Simulation summary

Formula; Symmetry; Case; lab value; Method; Remark; Average volume per atom [Å^3/atom]
cubic Ni4Lu3YSb4; P-43m; -; -; r2SCAN+rVV10; -; 20.1
cubic HfZn2O4; Fd-3m; -; -; DFT-PBE; -; 12.0
galena (lead sulfide); -; -; volume = 25.86 Å³/atom (120 K, diffraction); DFT-PBE; -; 26.9
orthorhombic Zr2SrBaO6; Pmm2; under biaxial strain of +0.75% in the (001) plane; -; rigid-ion Morse (force field); doubtful; 14.8